Crystal	Symmetry	System	Functional	Remark	Volume [Å³ per atom]	lab value
In₆GaP₂Sb₅	R3m, #160	-	PBEsol	-	31	-
Cu2P2O7	P21/c	-	PBEsol	-	11	Cu2P2O7 (C2/m): volume 10.91 Å³/atom (diffraction)
Pt₂ZnSi₂	P3̄m1, #164	under 8 GPa	PET-MAD-S 1.6 (machine-learned potential)	-	15	-
Mg₅Be₂Se₃Te₄	R3m, #160	-	PBEsol	-	27	-
Mg₆TiSe₈	Fm3̄m, #225	-	PBEsol+U	-	21	-
CoMoIrRh	Pmmm, #47	-	LDA	-	13	-
Mn₄Ni₅	I4/mmm, #139	under biaxial strain of +3% in the (001) plane	r2SCAN	not the ground state; doubtful	12	-
Nb3Ru	Pm-3n	-	PBEsol	-	17	-
Rb₂KNb₃O₉	P3m1, #156	-	HSE06	-	13	-
Sn₃Si	Imm2, #44	under 1 GPa	r2SCAN	-	30	-
SrAuBi	P63/mmc	-	PET-OMat-S (machine-learned potential)	-	31	volume 28.80 Å³/atom (diffraction)
NiAs-type aluminum arsenide	P6₃/mmc, #194	-1% uniaxial strain parallel to [0001]	TPSS	-	18	unstrained AlAs (F-43m): volume 22.67 Å³/atom (diffraction)
SrCa₆	R3̄, #148	-	PBEsol	-	42	-
zirconium germanate	Cmmm, #65	-	PBEsol	-	11	ZrGeO4 (I41/a): volume 10.41 Å³/atom (diffraction)
Na₂AgBiS₄	I4̄, #82	-	PBEsol	doubtful: it relaxed to a cell whose proportions differ from the given one's by over 8%	27	-
TaRuGe	P6̄m2, #187	-	WC	-	15	-
VMoP₂	P3m1, #156	-	PET-MAD-S 1.6 (machine-learned potential)	-	14	-
C26H18N4Ni	Cmc21	at 2 GPa	r2SCAN+rVV10	-	8	C26H18N4Ni (Cmc21) at ambient pressure: volume 9.38 Å³/atom (150 K, diffraction)
carbon tetrafluoride phase II	-	-	HSE06+D3	-	13	volume 13.28 Å³/atom (diffraction)
Ba₂TlVO₆	R3̄, #148	-	PET-OMAD-S (machine-learned potential)	-	14	-
AgAuTl₂Te₈	P1̄, #2	-	HISS	-	32	-
LuVPO	Pmma	+1% biaxial strain in the (100) plane	PBEsol	-	16	-
cerium bromide	Cmcm, #63	-	r2SCAN+D3(BJ)	-	30	-
TiTaCo2Al4	Pmm2	+1.5% biaxial strain in the (010) plane	PET-OMat-S (machine-learned potential)	-	15	-